An isolated sheet of Bi3Sb3SeS2Te6 was studied in PET-OMat-S (machine-learned potential) (remark: doubtful: the cell and its end members may not have kept one structure), where its mixing energy relative to isostructural BiSbSeTe2 and BiSbSTe2 sheets equals -0.198 meV atom⁻¹.
α-quartz SiO2 in P3121 was studied in DFT (PBE), where its lattice constant a equals 5.029 Å, its unit-cell parameter c equals 5.518 Å, its density ρ equals 2.476 g/cm³, its mean NN distance equals 1.625 Å and its average bond length from Si to its 4 closest atoms equals 1.627 Å. Experiment gives it a = 4.912, c = 5.404 Å (diffraction) and a density of 2.66 g/cm³ (quartz (low), X-ray density).
Within r2SCAN meta-GGA, zinc-blende Si0.5Ge0.5(110) surface (hydrogen-terminated film, 9.9 Å thick) is found to have an IP of 4.63 eV.
Within DFT (PBEsol), the (0001) surface of Lu in P63/mmc (8.0 Å film) is found to have an E_vac − E_F of 3.38 eV. In the lab, Lu (hcp, P63/mmc) shows a work function of 3.3 eV.
Within DFT (PBE), In2GaP3(100) surface in I-4m2, tetragonal (film thickness 6.1 Å) is found to have a theoretical band gap of 0.41 eV.
Within PW91, ordered Cd0.5Zn0.5Te0.5Se0.5 in R3m, rhombohedral (remark: doubtful: it includes the strain energy of another functional's geometry) is found to have an alloy formation enthalpy from the R3m parent compounds CdZnTe2 and CdZnSe2 of 54.07 meV atom⁻¹.
CaF2-type AuIn2(110) surface (film thickness 11.8 Å) was studied in WC, where its mean density of states in a window of roughly ±0.2 eV centred on E_F equals 0.417 states/eV per atom.
An isolated sheet of 1T-HfS2 (5 monolayers) was studied in HSE06@PBE, where its IP equals 6.78 eV.
SiGe7 in P-43m was studied in PET-MAD-S 1.6 (machine-learned potential), where its shear sound speed (polycrystalline) equals 2.829 km/s and its θ_D^el equals 330.9 K.
Scandium substituting for calcium (Sc_{Ca}) in CaFCl in P63/mmc, hexagonal (sublattice concentration 1/8) was studied in PET-OMat-S (machine-learned potential), where its substitution energy E_sub equals 1.84 eV.
B4 MgO(11-20) surface (film thickness 9.9 Å) was studied in DFT (PBEsol), where its surface energy per unit area equals 1.47 J m⁻². Experiment gives MgO (Fm-3m) a surface energy of 1.2 J/m² (298 K).
Within DFT-LDA, SbGaSe2Te in R3m, rhombohedral is found to have a mean density of states in a window of roughly ±0.2 eV centred on E_F of 0.172 states/eV per atom.
Within DFT (PBE), ScBSO2 in Cc (remark: doubtful) is found to have a hole effective mass (harmonic mean over directions) of 1.892 m_e.
In2AlPAs2(010) surface in Cm, monoclinic (film thickness 8.3 Å) was studied in PBE+D3(BJ), where its IP equals 5.17 eV.
LaSn2Pb in P4/mmm, tetragonal was studied in PET-OMAD-S (machine-learned potential), where its shear sound speed (polycrystalline) equals 1.309 km/s and its θ_D^el equals 145.4 K.
Within DFT (PBE), ordered CdS0.6Se0.2Te0.2(11-20) surface in R3m, rhombohedral (film thickness 8.5 Å) (remark: doubtful: it includes the strain energy of another functional's geometry) is found to have a surface energy per unit area of 0.23 J m⁻².
Phosphorus substituting for sulfur (P_{S}) in ordered GaSe0.5S0.5 in P-6m2, hexagonal (sublattice concentration 1/8) was studied in PBE0 (remark: doubtful), where its net spin magnetic moment per cell equals 0.500 μB and its highest spin moment of any atom equals 0.126 μB.
IrCo2Ga3 in P4/mmm was studied in PET-OMat-S (machine-learned potential), where its min. optical phonon freq. at Γ (imag. as negative) equals 80.15 cm-1.
InNbP2Br2 in Pm, monoclinic was studied in SevenNet-0+D3(BJ) (machine-learned potential), where its formation energy per atom equals -0.50 eV per atom.
Within DFT-LDA, rhombohedral Al4C3(11-20) surface (film thickness 5.0 Å) is found to have a CBM depth below vacuum of 4.61 eV.
Within DFT (PBEsol), B2 RbBr(110) surface (film thickness 8.6 Å) is found to have a surface energy per unit area of 0.17 J m⁻².
Within DFT-LDA, a neutral silicon monovacancy (V_{Si}) (next to 3 Ge, 3 Mo, 2 Si and 2 W) in W2MoGeSi5 in Fmm2, orthorhombic (27-atom simulation cell) is found to have a mean outward NN displacement Δr around the defect of -0.014 Å and a max. displacement of host atoms of 0.197 Å.
The (100) surface of BaCu2As2 in I4/mmm (10.5 Å film) was studied in rev-vdW-DF2, where its E_vac − E_F equals 4.07 eV.
NbCoTe2 in P21/c was studied in PBE+D3(BJ), where its mean density of states in a window of roughly ±0.4 eV centred on E_F equals 0.823 states/eV per atom.
Within DFT (PBE), a neutral nitrogen monovacancy (V_{N}) (site 1 of 2) in Zr4CN3 in Pmmm, orthorhombic (32-atom simulation cell) is found to have a mean outward NN displacement Δr around the defect of 0.070 Å and a max. displacement of host atoms of 0.091 Å.
chalcopyrite CuAlSe2 in I-42d was studied in DFT (PBE), where its theoretical minimum direct energy gap equals 0.976 eV. Experiment gives it a band gap of 2.67 eV (chalcopyrite, 298 K).
Within PBE0@PBE, InAl2BP4 in P3m1, trigonal is found to have a theoretical minimum direct energy gap of 1.607 eV.
Within DFT (PBEsol), indium substituting for thallium (In_{Tl}) in Mo3TlSe3 in P63/m, hexagonal (sublattice concentration 1/4) is found to have a substitution energy E_sub of 0.32 eV.
Ga3PAsSb(11-20) surface in P3m1, trigonal (film thickness 6.0 Å) was studied in DFT-LDA, where its IP equals 5.18 eV.
Within DFT (PBEsol), copper substituting for platinum (Cu_{Pt}) in FePtNi in P3m1, trigonal (doped with 11.1% copper) is found to have a lattice constant a of 2.624 Å, a unit-cell parameter c of 6.249 Å, a doped-site bond distance d_avg, averaged over the 12 nearest neighbours of 2.614 Å and a change in average atomic volume of -1.377 %.
MgZnSnO4 in Imma, orthorhombic was studied in DFT (PBEsol), where its lattice constant a equals 6.053 Å, its b lattice parameter equals 6.238 Å and its unit-cell parameter c equals 8.703 Å.
Bismuth substituting for magnesium (Bi_{Mg}) (site 1 of 2) in Mg2TiGeO6 in R3, rhombohedral (sublattice concentration 1/8) was studied in r2SCAN meta-GGA (remark: doubtful: it includes the strain energy of another functional's geometry), where its substitution energy E_sub equals 6.51 eV.